Calculated properties

HSE06 hybrid DFT run on AlIn5P6 (No. 6), in the unit cell of In5AlAs6 finished: computed VBM–CBM gap = 1.09 eV
HSE06 hybrid DFT run on Pd5SeY (No. 123), -1.5% uniaxial deformation along [001] finished: computed VBM–CBM gap = 0.00 eV
DFT (PBEsol) run on Ba2Ti13O22 (Cmce) finished: computed VBM–CBM gap = 0.00 eV
DFT (PBEsol) run on Cs2F6LiN (No. 225), under 9 GPa pressure finished: computed VBM–CBM gap = 2.77 eV
HSE06 hybrid DFT run on AgAuCaGeS4 (No. 5) finished: computed VBM–CBM gap = 1.31 eV
HSE06 hybrid DFT run on Sn3Cd3STe5 (Cm) finished: computed VBM–CBM gap = 0.00 eV
HISS run on BaGd2S3 (No. 12) finished: computed VBM–CBM gap = 0.00 eV
MS-PBEl run on Pb2Cd3SnS6 (P3m1), on the lattice of Pb2Cd3SnSe6 (remark: doubtful: a control may not isolate what it is meant to, or may not be quite as described) finished: computed VBM–CBM gap = 0.94 eV
optB88-vdW run on ScIrCoGe (F-43m), at 20 GPa finished: computed VBM–CBM gap = 0.00 eV
r2SCAN meta-GGA run on AsPaSe (No. 129) finished: computed VBM–CBM gap = 0.00 eV
HSE06 hybrid DFT run on MgGa2O4 (Cmce) finished: computed VBM–CBM gap = 3.77 eV
DFT-LDA run on FeO6Sb2 (No. 163) finished: computed VBM–CBM gap = 0.00 eV
DFT-LDA run on Au8In (No. 139), in the unit cell of Pd8In finished: computed VBM–CBM gap = 0.00 eV
HSE12s run on CdPb4Se5 (No. 139), in the unit cell of CdSn4Se5 finished: computed VBM–CBM gap = 0.57 eV
HSE06 hybrid DFT run on Ga2SeTe3Zn (No. 5) finished: computed VBM–CBM gap = 1.86 eV
evGW@r²SCAN run on CdO7Si2Zr (No. 5) finished: computed VBM–CBM gap = 6.74 eV
LAK run on rock-salt CdTe, under biaxial strain of -1.5% in the (111) plane finished: computed VBM–CBM gap = 0.00 eV [measured: unstrained CdTe (zinc blende, F-43m): band gap = 1.47 eV (298 K)]
HSE06 hybrid DFT run on PtS7Sn3Te (No. 160) finished: computed VBM–CBM gap = 1.09 eV
TPSS run on HfWO4 (I41md), on the lattice of IrWO4 finished: computed VBM–CBM gap = 0.00 eV
EV93 run on TaCrIr6 (P4/mmm) finished: computed VBM–CBM gap = 0.00 eV
r2SCAN meta-GGA run on BaCd2Sr (No. 160) finished: computed VBM–CBM gap = 0.00 eV
B3LYP run on Cl2FLa (No. 160), +1.5% uniaxial deformation along [1-100] finished: computed VBM–CBM gap = 6.28 eV
rev-vdW-DF2 run on ZrSnS4 (C2/m) finished: computed VBM–CBM gap = 0.00 eV
DD-RSH-CAM run on O4Sn2Ti (No. 135), +3% uniaxial deformation along [110] finished: computed VBM–CBM gap = 2.42 eV [measured: O4Sn2Ti (P42/mbc): optical gap = 1.5 eV (roughly, the onset of the photovoltage, at an unstated temperature, by surface photovoltage spectroscopy, on a powder)]